## HfSi2C3 (P3m1, No. 156)
PBEsol results
remark: doubtful
relative permittivity εr (electronic contribution, averaged over directions): 11.57
polarization-averaged long-wavelength refractive index: 3.401

## GePb2 (P3m1)
r²SCAN results
formation enthalpy: 0.25 eV per atom

## GaAl2N3 (I-4m2, No. 119)
HSE06@PBE results
computed minimum direct band gap: 4.575 eV
measured: GaAl2N3 (alloy, P63mc): band gap = 4.87 eV (film, optical transmittance and reflectance)

## Nb2Ru (P-3m1, No. 164), at 6 GPa
HSE06 results
lowest zone-center optical phonon frequency (negative if imaginary): 189.8 cm^-1

## NaYOsH6 (F-43m, No. 216)
PET-MAD-S 1.6 (machine-learned potential) results
B0: 68 GPa

## La2Cr2O3S2 (I4/mmm, No. 139)
PBEsol results
remark: not the ground state
formation enthalpy: -2.16 eV per atom

## Ba2HfTaO6 (Fm-3m)
TPSS results
electronic DOS in a window of about ±0.2 eV centered on the Fermi energy: 0.202 states/eV per atom

## Cu3O (P-31m, No. 162), at 12 GPa
vdW-DF-C09 results
atomic volume: 10.0 Å³/atom

## Zr4AgGa (I422, No. 97)
r²SCAN results
electronic DOS in a window of about ±0.4 eV centered on the Fermi energy: 1.080 states/eV per atom

## Ca3AsF3 (P21/m, No. 11)
HSE06 results
remark: without LO-TO splitting
highest optical phonon frequency at Γ: 446 cm^-1

## PbV2O6 (C2/m, No. 12)
PET-OMat-S (machine-learned potential) results
atomic volume: 16.8 Å³/atom

## LaPtZn (P-6m2, No. 187)
optB88-vdW results
remark: without LO-TO splitting
highest optical phonon frequency at Γ: 210 cm^-1

## KCdCl2Br (P4/mmm, No. 123)
r²SCAN results
CBM effective mass: 0.25 mₑ

## MgHfIr2 (Fm-3m, No. 225)
SOGGA results
lowest zone-center optical phonon frequency (negative if imaginary): 159.6 cm^-1

## NbRhNi2 (P4/mmm, No. 123)
HSE06 results
C13: 171.2 GPa
C33: 363.7 GPa
C44: 142.0 GPa
Poisson's ratio (Voigt–Reuss–Hill average): 0.289
polycrystalline longitudinal elastic wave velocity vl: 6.330 km s⁻¹
transverse acoustic velocity vT in polycrystalline form: 3.448 km s⁻¹

## Au2CS3 (P21/m)
rVV10 results
G_VRH: 7.68 GPa
isotropic Young's modulus in the Voigt–Reuss–Hill (VRH) scheme: 21.25 GPa
Poisson's ratio (Voigt–Reuss–Hill average): 0.384

## Ga3Bi3TeSe5 (Cm, No. 8)
MACE-MPA-0 (machine-learned potential) results
atomic volume: 28.3 Å³/atom

## ZnLa2 (C2/c, No. 15)
PBEsol results
remark: without LO-TO splitting
highest optical phonon frequency at Γ: 142 cm^-1

## Nb2Ti2CN (Pm), on the lattice of Hf2Ti2CN
r2SCAN+D3(BJ) results
computed energy band gap: 0.00 eV

## KLaTi2O6 (C2/m, No. 12), +2% uniaxial strain along [010]
r²SCAN results
d_max from Ti to its first coordination shell: 1.981 Å
average Poisson strain: -0.447 %

## Ag2LuGaSe4 (I-4, No. 82)
HSE06 results
computed minimum direct band gap: 2.238 eV

## CsClF6 (R-3, No. 148), -1.6% biaxial strain in the (0001) plane
r²SCAN results
lowest zone-center optical phonon frequency (negative if imaginary): 67.35 cm^-1
relative permittivity εr (electronic contribution, averaged over directions): 2.470
polarization-averaged long-wavelength refractive index: 1.572
birefringence (ne − no): 0.010

## NaKO (R3m)
HSE06 results
computed minimum direct band gap: 2.961 eV

## In2AlGaTe6 (P1, No. 1)
HSE06 results
computed minimum direct band gap: 1.486 eV
mh* (harmonic average over directions): 0.270 mₑ